At the r2SCAN level, ScTaO₄ (Cmmm) (ε_biax = -1% in the (100) plane) shows a calculated direct band gap of 2.775 eV.

According to HSE06@PBE, Pb₂BiTaO₆ (Amm2) has a calculated direct band gap of 2.803 eV.

According to GW (G₀W₀@PBE), Bi₂Te₃ (R3̄m) has a calculated direct band gap of 0.469 eV. In experiments on it, the smallest direct gap is 0.18 eV.

According to PBEsol, Ga3P2N (Cc) (+3% uniaxial strain along [100], other dimensions held) has a calculated direct band gap of 0.795 eV.

According to PBEsol, vacancy-ordered double perovskite Cs₂SnCl₆ (ε_biax = +2.4% in the (001) plane) has a calculated direct band gap of 2.600 eV. Experimentally, unstrained Cs2SnCl6 (Fm-3m) has an optical gap of 4.66 eV (diffuse reflectance).

According to PBE, HfGeO4 (Pmn21) (at 20 GPa) has a calculated direct band gap of 2.703 eV.

At the HSE06 level, LiCaAlF₆ (P3̄1c) shows a calculated direct band gap of 9.945 eV. Experimentally, it has an optical gap of 11.07 eV (VUV absorption edge at 112 nm).

At the PBE level, Li₄MoCrO₈ (Amm2) (-1.6% [010] uniaxial strain) shows a calculated direct band gap of 2.762 eV.

At the PBE0 level, SiSSe (P3m1) shows a calculated direct band gap of 2.985 eV.

According to HSE06@PBE, CdZnTe₂ (P4̄m2) (ε_biax = -1% in the (001) plane) has a calculated direct band gap of 1.461 eV.

According to GW (G₀W₀@PBE), SrTiO₃ (P4mm) has a calculated direct band gap of 3.818 eV. In the lab, SrTiO3 (Pm-3m) shows a smallest direct gap of 3.74 eV (photoelectrolysis quantum efficiency).

According to HSE06@PBE, In4P3As (Cm) has a calculated direct band gap of 1.017 eV.

According to PBEsol, In₂GeSiO₇ (Cm) has a calculated direct band gap of 2.563 eV.

According to HSE06@PBE, Sb₄S₄BrI₃ (Pm) (+1% [001] uniaxial strain) (remark: doubtful: the step to a band edge, which was taken from another method's bands, may not hold here) has a calculated direct band gap of 2.246 eV.

According to HSE06@PBE, CdZnW₂O₈ (P2) (-3% [010] uniaxial strain) has a calculated direct band gap of 4.776 eV.

At the PBEsol level, InScO₃ (R3m) shows a calculated direct band gap of 2.224 eV.